Crystal  Space group  Case  Functional  Remark  Largest atomic spin magnetic moment [μB]  observed
trigonal Mn₂NiO₈  P-3, No. 147  2D sheet, 3-layer stack  r²SCAN  -  1.496  -
monoclinic TaNbO₅  Cc, No. 9  Re_Ta defect, 1 of 4 replaced  HSE06  doubtful: two programs disagree under PBEsol  0.988  -
monoclinic TiV₂Se₆  C2/m, No. 12  -  HISS  doubtful: the cells may be in different spin or electronic states, so their differences needn't come from the stated change  1.776  -
tetragonal Mg₃MnO₄  I4/mmm, No. 139  (100) face, slab thickness = 10.6 Å  r²SCAN  not the ground state  4.338  -
rhombohedral Tl₂MnSnCl₆  R-3, No. 148  (11-20) face, slab thickness = 7.4 Å  GGA-PBEsol  not the ground state; doubtful: the result may have an error that comes from the set-up or the analysis  4.225  -
tetragonal MnAl₂Ga  P4₂/mnm, No. 136  -  r²SCAN  -  1.155  -
tetragonal MnSe (manganese monoselenide)  I-4m2, No. 119  -  r²SCAN  -  4.383  -
tetragonal Tl₂MnCl₂Br₄  I4/mmm, No. 139  (101) face, slab thickness = 5.7 Å  r2SCAN+rVV10  -  3.106  -
hexagonal perovskite Ba₃LaRu₂O₉  -  -  HLE17  -  1.852  ordered moment 1.4 μB (6-layer polytype, for Ru, 1.6 K, neutron powder diffraction)
Rb₂LiCrI₆  -  thin (10-10)-oriented layer, thickness t ≈ 14 Å (ordered-cell indices), Cl substitution at the outermost I sites  r²SCAN  -  3.112  -
trigonal ZrMo₃S₅Te₃  P3m1, No. 156  Te_S× defect (site 2 of 5), supercell of 36 atoms  HSEsol  -  0.310  -
rhombohedral ZnReF₆  R-3, No. 148  -  r²SCAN  -  1.787  -